Task: estimate the BEEF-vdW result for CrCo5Cu2 in I4/mmm (remark: doubtful).
Answer: volume per atom 11.4 A^3/atom

Task: estimate the RPA@r2SCAN result for intermetallic PtNiAl2 in P4/mmm.
Answer: relative energy vs. the Fm-3m polymorph 31.00 meV per atom

Q: What does RS-DDH give for Rb2SeCl4Br2 in I4/mmm (at the lattice parameters of Rb2SCl4Br2)?
A: The calculated band gap is 3.57 eV.

Task: estimate the r2SCAN+SOC result for B2 FeAl (+1.6% equibiaxial strain in (111), other strain components zero) (remark: doubtful: the run may have ended in a false, metastable or unconverged electronic or spin state).
Answer: density of states within about 0.2 eV of the Fermi energy 1.099 states/eV per atom, largest single-site spin moment (m_max) 1.994 μ_B and maximum magnitude of the site-projected orbital moment 0.068 μ_B
In experiments on unstrained FeAl (Pm-3m), the ordered moment is 0 μB (for Fe).

Q: What does r2SCAN0 give for CN6O in Pnma ((001) biaxial strain, ε = +2.25%)?
A: The calculated band gap is 5.85 eV.

Q: What does WC give for intermetallic Ti5Ru3 in P4/mmm?
A: The density of states within about 0.2 eV of the Fermi energy is 0.726 states/eV per atom.

Q: What does DFT-PBEsol give for intermetallic TaW3Ir2 in Cmmm (remark: doubtful: it relaxed to a cell whose proportions differ from the given one's by over 8%)?
A: The lowest zone-center optical phonon frequency (negative if imaginary) is 52.10 cm^-1.

Q: What does DFT-PBEsol give for awaruite (Ni3Fe)?
A: The density of states within about 0.2 eV of the Fermi energy is 0.757 states/eV per atom, the DOS spin polarization near EF is -58.75 %, the polycrystalline shear modulus in the Voigt-Reuss-Hill approximation is 107.2 GPa, the Young's modulus E in the Hill approximation is 277.2 GPa, the second-order elastic constant C11 is 313.9 GPa and the second-order elastic constant C12 is 178.0 GPa.
As measured, it has a C11 of 246 GPa (298 K) and a C12 of 148 GPa (298 K).